Simulation summary

We ran HSE06@PBE on CdZnSSe in Pm (uniaxial strain ε = -2% along [010]) and found that its theoretical minimum direct band gap is 1.757 eV. In experiments on Cd0.5Zn0.5S0.5Se0.5 (wurtzite, P63mc), the band gap is 2.43 eV (film, 300 K, optical transmission). We ran PBE on Mg2GeSiN4 in Pc (+4.5% shear strain between [100] and [010]) and found that its theoretical minimum direct band gap is 3.670 eV. When ordered MgS0.5Te0.5 in P3m1 (-1% (11-20) biaxial strain) is calculated with PBE0@PBE, the theoretical minimum direct band gap is 3.026 eV. When SnO2 in P3221 is calculated with HSE06, the theoretical minimum direct band gap is 3.356 eV. In experiments on SnO2 (P42/mnm), the band gap is 3.5 eV (n-type electrode). We ran PBE0@PBE on Mo4SSe5Te2 in P3m1 (P3m1 ordering, 12% unlike pairs) and found that its theoretical minimum direct band gap is 2.273 eV. When Ga4P2SbAs in Cm (+2.4% (001) biaxial strain) is calculated with PBE0@PBE, the theoretical minimum direct band gap is 1.412 eV. When anhydrite (CaSO4) in Cmcm (+1% (100) biaxial strain) is calculated with HSE06@PBE, the theoretical minimum direct band gap is 8.505 eV. When ZrO2 in Pca21 (uniaxially strained by +2.4% along [100], zero transverse strain) is calculated with PBEsol, the theoretical minimum direct band gap is 3.960 eV. Measurements on unstrained ZrO2 (monoclinic, P21/c) find a smallest direct gap of 5.3 eV (electron energy loss spectroscopy). When sphalerite (ZnS) (uniaxially strained by +2% along [111], zero transverse strain) is calculated with GW (G0W0 from PBEsol), the theoretical minimum direct band gap is 3.179 eV. When unstrained ZnS (β, F-43m) is measured, the band gap is 3.6 eV (0 K). We ran PBE0 on Ga5NP3As in Imm2 and found that its theoretical minimum direct band gap is 1.932 eV. We ran PBE0 on anatase TiO2 and found that its theoretical minimum direct band gap is 4.654 eV. Experimentally, TiO2 (I41/amd) has a smallest direct gap of 3.5 eV (anatase). We ran GW (G0W0 from PBE) on HfGeO4 in Pmmn and found that its theoretical minimum direct band gap is 2.484 eV.